1. monoclinic ZrSnO₄ [P2/c, #13]: r2SCAN computed smallest direct gap 4.31 eV
2. monoclinic Ga₄TiO₈ [C2/m, #12]: r²SCANh computed smallest direct gap 3.98 eV, computed band gap with SOC 3.97 eV, ρ_calc 5.25 g/cm^3, E_hull (compound itself excluded from the hull) 5 meV/atom
3. tetragonal Al₂SiSe [I4̄2d, #122]: HSE06 computed smallest direct gap 1.96 eV
4. triclinic ScGeTe₄ [P1̄, #2]: HSE06 computed smallest direct gap 0.48 eV
5. orthorhombic Te₂SO₇ [Pmn2₁, #31]: r²SCAN+rVV10 computed smallest direct gap 4.10 eV
6. half-Heusler ScPtSb [F-43m]: HSE06 computed smallest direct gap 1.31 eV
7. AuIn3O6 [P-1]: HSE06 computed smallest direct gap 3.01 eV
8. SrGa2S4 [Cccm]: HSE06 computed smallest direct gap 3.94 eV, computed band gap with SOC 3.86 eV; vs experiment: SrGa2S4 (orthorhombic layered, Fddd): band gap = 3.93 eV (powder, UV-vis-NIR diffuse reflectance)
9. cubic Al₂TcCl₆ [Fm3̄m, #225]: HSE06 computed smallest direct gap 2.26 eV
10. olivine-type NaTmGeO₄: HSE06 (remark: 4f levels left out) computed smallest direct gap 5.67 eV, computed band gap with SOC 5.55 eV
11. orthorhombic Hg₂BeTe₃ [Cmc2₁, #36]: HSE06 computed smallest direct gap 1.22 eV, computed band gap with SOC 0.93 eV
12. orthorhombic Ca₅NbN₅ [Pbcm, #57]: HSE06 computed smallest direct gap 2.60 eV
13. LaTeF [P63/mmc]: HSE06 computed smallest direct gap 1.64 eV
14. CsSmSiS4 [P212121]: HSE06 (remark: 4f levels left out) computed smallest direct gap 3.84 eV
15. monoclinic Tb₂SnSe₄ [P2/m, #10]: HSE06 (remark: 4f levels left out) computed smallest direct gap 1.85 eV, computed band gap with SOC 1.54 eV
16. orthorhombic Pb₂Ti₃O₈ [Cmc2₁, #36]: HSE06 computed smallest direct gap 3.83 eV